compound	space group	case	theory	remark	result	measured
SnZnGe2O6	R3	neutral interstitial F atom (F_i), 40 atoms per supercell	LDA	-	electronic DOS in a window of about ±0.4 eV centered on the Fermi energy 0.050 states/eV per atom	-
Hf2Zr2NbS10	P3m1	neutral vacant S site (Va_S) (site 8 of 10), 45 atoms per supercell	r²SCAN+D3(BJ)	-	average outward relaxation of the first-neighbor shell around the defect 0.295 angstrom; maximum host-atom displacement 0.313 angstrom	-
(11-20)-oriented VMoN2 surface	P-6m2	film thickness 7.0 Å	PBEsol	-	surface energy σ 2.93 J m⁻²	-
Sr2AgAuO4	C2/m	Na atom occupying a Sr lattice site (Na_Sr), 1-in-6 replacement	LDA	doubtful: it includes the strain energy of another functional's geometry	ΔE_sub 4.03 eV	-
NaHF2	Pnnm	-	HSE06	-	formation energy per atom -2.34 eV per atom	NaHF2 (R-3m): formation enthalpy -2.385 eV/atom (298.15 K, evaluated thermochemical table)
(100)-oriented Cu2AlTeSe2 surface	Cmc21	film thickness 17.7 Å	MVS	-	electronic DOS in a window of about ±0.2 eV centered on the Fermi energy 0.645 states/eV per atom	-
Pt5PbSi	P4/mmm	neutral vacant Pt site (Va_Pt) (11-fold site), relative to the pure elements, supercell of 28 atoms	r²SCAN+rVV10	-	E_f 1.24 eV	-
ordered TiFeRhGa0.5Al0.5	P-4m2	-	HSE06	-	computed maximum bandgap in the neighbourhood of the Fermi energy 1.127 eV; computed occupied-unoccupied gap 1.127 eV	-
(010)-oriented CdGePAs surface	Cc	film thickness 12.4 Å	PBEsol+D3(BJ)	-	computed energy band gap 0.81 eV	-
chalcopyrite ZnGeAs2	-	Si atom occupying a Ge lattice site (Si_Ge), 1-in-10 replacement	r2SCAN	-	ΔE_sub -0.20 eV	-
Li2SiTeO6	R3	neutral vacant Li site (Va_Li) (6-fold site), 70 atoms per supercell	PBEsol	-	total spin moment per cell 1 μ_B; largest local spin magnetic moment μ_spin 0.071 μ_B	-
In6AlP6As	R3m	neutral In vacancy (site 4 of 6), 42-atom cell, from the pure elements	SevenNet-l3i5 (machine-learned potential)	-	E_f 3.31 eV	-
(100)-oriented Zr4Mn surface	I4/m	film thickness 11.7 Å	PBEsol	-	electronic DOS in a window of about ±0.2 eV centered on the Fermi energy 1.083 states/eV per atom	-
ordered Mg0.25Cd0.25Zn0.5O	Pmm2	Al atom occupying a Zn lattice site (Al_Zn), 1-in-8 replacement	vdW-DF-C09	doubtful: it includes the strain energy of another functional's geometry	ΔE_sub -3.07 eV	-
alpha-SnS	Pnma	Rh atom occupying a Sn lattice site (Rh_Sn), 1-in-16 replacement	r2SCAN	-	computed occupied-unoccupied gap 0.200 eV	-
(10-10)-oriented Mg3Pt2PdGa3 surface	P-62m	film thickness 18.1 Å	HSEsol	doubtful	electronic DOS in a window of about ±0.2 eV centered on the Fermi energy 0.283 states/eV per atom	-
PtAg2	-	(10-11)-oriented slab, parent-cubic {511} orientation, thickness of about 11 Å, with replacement of the outermost silver by copper	PBEsol	-	electronic DOS in a window of about ±0.2 eV centered on the Fermi energy 0.412 states/eV per atom	-
ZrSiP2	P1	As substituting for P (next to 1 Si), 1 in 14	PET-OMAD-S (machine-learned potential)	-	ΔE_sub 0.43 eV	-
K2FeRuO6	R3m	-	r2SCAN	-	net magnetization 0.18 μB/atom	-
(110)-oriented CaZn surface	Pm-3m	film thickness 15.3 Å	HSE06	-	work function 3.11 eV	-
Sc2ZrIr9	P4/mmm	-	r2SCAN	-	electronic DOS in a window of about ±0.4 eV centered on the Fermi energy 0.845 states/eV per atom	-
(11-20)-oriented RhAl3S6 surface	R-3	film thickness 6.0 Å	HISS	-	computed minimum direct band gap 1.835 eV	-
τ-MnAl	-	Ta atom occupying a Mn lattice site (Ta_Mn), 1-in-16 replacement	r2SCAN	doubtful	total spin moment per cell 40.92 μ_B	-
ordered InP0.5As0.5	Pca21	-	r2SCAN	-	V/N 24.8 Å³ per atom	-
Na2NbVS4	P-6m2	neutral vacant S site (Va_S) (6-fold site), 32 atoms per supercell	N12-SX	doubtful: a missing or small moment may come from starting with too little spin, or none	computed maximum bandgap in the neighbourhood of the Fermi energy 0.269 eV; computed occupied-unoccupied gap 0.269 eV	-
Pt5Ni4	C2/m	(001) surface, 15.1 Å film	PBEsol	-	electronic DOS in a window of about ±0.2 eV centered on the Fermi energy 1.642 states/eV per atom; near-E_F spin polarization -43.17 %; largest local spin magnetic moment μ_spin 0.709 μ_B	-
Rb2LaBiSe4	P2/m	Ge substituting for Bi, 1 in 4	r2SCAN	-	ΔE_sub 1.83 eV	-
(100)-oriented ordered GaAs0.5Sb0.5 surface	P21	film thickness 3.8 Å	HSE06	-	computed minimum direct band gap 1.335 eV	bulk GaAs0.5Sb0.5 (alloy, F-43m): band gap 0.81 eV
PdNi2Si4	R-3m	-	SevenNet-l3i5 (machine-learned potential)	-	formation energy per atom -0.42 eV per atom	-
(11-20)-oriented AuAg3In surface	R3m	film thickness 5.9 Å	PBEsol	-	electronic DOS in a window of about ±0.2 eV centered on the Fermi energy 0.421 states/eV per atom	-
Ru2Si	C2/m	-	HSE12s	-	computed energy band gap 0.00 eV	-
Zr3Ni4Sb2As2	Fmm2	neutral Li interstitial, 33-atom cell, from the pure elements	PBEsol	-	E_f -1.19 eV	-